DFT results

| Formula | Space group | System | measured | Functional | Remark | Result |
|---|---|---|---|---|---|---|
| Na2SiSeO6 | R3 | on the lattice of Na2SiTeO6 | - | r2SCAN | - | lowest optical phonon frequency at Γ (imaginary shown as negative) 184.6 cm^-1; one-third of the trace of the high-frequency dielectric tensor 3.190; mean long-wavelength refractive index 1.786; birefringence (ne − no) -0.260 |
| HfTeSe | C2/m | (100) in-plane biaxial strain of +1.5% | - | optB88-vdW | without LO-TO splitting | maximum zone-center phonon frequency (no LO-TO splitting) 195 cm^-1 |
| Cu2Au2La | I4/mmm | - | - | PBEsol+SOC | - | electronic density of states near the Fermi level (within about 0.2 eV) 0.441 states/eV per atom |
| ZnGeO3 | P-1 | at the lattice parameters of ZnTiO3 | - | HISS | - | theoretical lowest direct band-gap energy E_dir 5.064 eV |
| SrHg2Ge2 | I4/mmm | on the lattice of SrHg2In2 | - | PBEsol+D3(BJ) | - | electronic density of states near the Fermi level (within about 0.2 eV) 0.332 states/eV per atom |
| Ti3MoC2Si2 | Pmm2 | - | - | SOGGA | - | electronic density of states near the Fermi level (within about 0.2 eV) 0.518 states/eV per atom |
| Ti6PdPt | Pm-3 | +0.75% biaxial strain in the (110) plane | - | EAM (force field) | without LO-TO splitting | maximum zone-center phonon frequency (no LO-TO splitting) 411 cm^-1 |
| SnThK2SeS3 | Pm | - | - | PBEsol | - | one-third of the trace of the high-frequency dielectric tensor 6.234; mean long-wavelength refractive index 2.497 |
| Ti2RuRh | Fm-3m | - | - | PBEsol | without LO-TO splitting | maximum zone-center phonon frequency (no LO-TO splitting) 257 cm^-1 |
| GaCl2I | C2/m | P = 3 GPa | - | HSE06+D3 | without LO-TO splitting | maximum zone-center phonon frequency (no LO-TO splitting) 426 cm^-1 |
| Sn3AuBa | I4mm | - | volume = 27.75 Å³/atom (293 K, diffraction) | HSE06 | - | average volume per atom 28.5 Å^3/atom |
| SrCrF6 | R-3m | - | - | LDA | - | electronic density of states near the Fermi level (within about 0.2 eV) 0.881 states/eV per atom; DOS spin polarization near EF 100 %; maximum site-projected spin moment 1.862 μ_B |
| ordered In0.5Al0.5Sb | P-4m2 | (001) in-plane biaxial strain of +2%, no out-of-plane cell relaxation | - | TPSSh | - | theoretical band-gap energy 0.91 eV |
| Al3PAs2 | I-4m2 | -2% biaxial strain in the (001) plane | - | TPSS | - | ΔE vs. the undeformed cell 6.849 meV per atom; mean in-plane stress σ∥ (positive = tensile) -2.476 GPa |
| Ca2BiBr | R-3m | +2% uniaxial strain along [0001] | - | SOGGA11 | - | theoretical band-gap energy 1.41 eV |
| GaIn3N3Sb | Pm | - | - | r2SCAN | - | D_calc 6.258 g/cc; mean nearest-neighbour (NN) spacing 2.160 Å; unit-cell parameter a 6.325 Å; cell length b 3.440 Å; lattice constant c 7.084 Å; conventional unit-cell parameter β 95.72 degrees |